According to DFT-r2SCAN, Cu1 F6 Hg1 Rb1 in F-43m has a net magnetic moment of 0.0 μB/atom.

According to r²SCAN+rVV10, Ca1 Pb2 Te3 in R-3c has a density of 6.80 g/cm³, an energy above competing phases of 52 meV/atom and a cohesive energy of 3.57 eV/atom.

According to r²SCAN+rVV10, Cr2 Mn1 Se4 in Fd-3m has a formation energy of -0.9 eV/atom.

According to DFT-HSE06, Ag2 O2 Pd1 in Immm has a net magnetic moment of 0.0 μB/atom.

At the r²SCAN+U level, O6 Ru1 V2 in P4₂/mnm shows a largest atomic moment of 1.07 μB and a magnetisation of 0.51 T.

According to r²SCAN+D4, Ge5 Sb2 Te5 in P3m1 has a volume of 28 Å³/atom.

According to DFT-r2SCAN, Al1 O4 V1 in Cmcm has a volume of 11 Å³/atom.

According to DFT-PBE, As1 Ir1 Sr1 in P2₁3 has a density of 8.25 g/cm³, an energy above competing phases of -32 meV/atom, a cohesive energy of 4.73 eV/atom and a states at Fermi level of 0.22 per eV per atom.

At the DFT-r2SCAN level, Ti₂AuN MAX phase shows a formation energy of -1.2 eV/atom.

According to DFT-r2SCAN, B1 Li1 Ru1 in Fdd2 has a volume of 12 Å³/atom.

According to r²SCAN+U, Ca1 Fe1 O5 V1 in P-1 has a largest atomic moment of 3.82 μB, a magnetisation of 0.00 T and a lead of parallel spins over the best other order of -156 meV per magnetic atom.

According to DFT-r2SCAN, Br5 K2 Pt1 in P-1 has a net magnetic moment of 0.0 μB/atom.

At the r²SCAN+rVV10 level, Ba2 Mn2 O1 Sb2 in P6₃/mmc shows a volume of 27 Å³/atom. Experiment gives it a volume of 27.50 Å³/atom (diffraction).

At the DFT-r2SCAN level, Ge2 Na6 O7 in C2 shows a volume of 14 Å³/atom.

At the DFT-PBE level, Ca1 H6 Mn1 Y1 in F-43m shows a volume of 9 Å³/atom.

According to DFT-r2SCAN, Ca2 N2 Ni1 in I4/mmm has a volume of 15 Å³/atom. Measurements on Ca2 N2 Ni1 (I4/mmm) find a volume of 15.56 Å³/atom (297 K, diffraction).

According to r²SCAN+U+rVV10, Cl6 Fe1 Mn2 in P4₂/mnm has a formation energy of -1.5 eV/atom.

According to DFT-r2SCAN, As1 Li1 O2 in P2/c has a formation energy of -1.7 eV/atom.

According to HSEsol, Ag1 Cl3 K1 in P2₁/c has a formation energy of -1.1 eV/atom.

According to r²SCAN+rVV10, Cs2LiScCl6 in Fm-3m has a density of 3.35 g/cm³, an energy above competing phases of -21 meV/atom and a cohesive energy of 3.99 eV/atom.

According to DFT-r2SCAN, Gd1 Ge1 Pt1 in Pnma has a density of 11.89 g/cm³, a cohesive energy of 5.70 eV/atom and a states at Fermi level of 0.44 per eV per atom.

At the r²SCAN+rVV10 level, K2Ba2OTe2 in I4/mmm shows a volume of 36 Å³/atom.

According to r²SCAN+rVV10, Br2 O3 Si2 in Cmcm has a density of 2.60 g/cm³, an energy above competing phases of 57 meV/atom and a cohesive energy of 5.24 eV/atom.

At the DFT-r2SCAN level, As1 Mn2 Rh3 in P-3m1 shows a formation energy of -0.5 eV/atom.

According to r²SCAN+D4, α-P₄S₅ has a formation energy of -0.2 eV/atom. As measured, it has a formation enthalpy of -72.8 kcal/mol (298 K).

At the DFT-r2SCAN level, Nb1 S2 Sc1 in P6₃/mmc (no spin) shows a density of 5.00 g/cm³, a cohesive energy of 5.39 eV/atom and a states at Fermi level of 1.02 per eV per atom.

According to DFT-r2SCAN, Be1 Pt2 in Cmcm has a volume of 13 Å³/atom.

At the DFT-r2SCAN level, Fe1 Na3 O8 P2 in C2/m shows a formation energy of -2.3 eV/atom.

At the optB86b-vdW level, SnGeS2 in Pm shows a density of 4.76 g/cm³.

According to r²SCAN+rVV10, Nb1 Ni2 Te2 in Pnma has a formation energy of -0.4 eV/atom.

At the DFT-HSE06 level, Cs2 O6 Te1 Th1 in P-3m1 shows a computed least direct gap of 3.73 eV.

At the r²SCAN+rVV10 level, layered LiCrO2 in R-3m shows a shear modulus of 90 GPa and a Young's modulus of 223 GPa.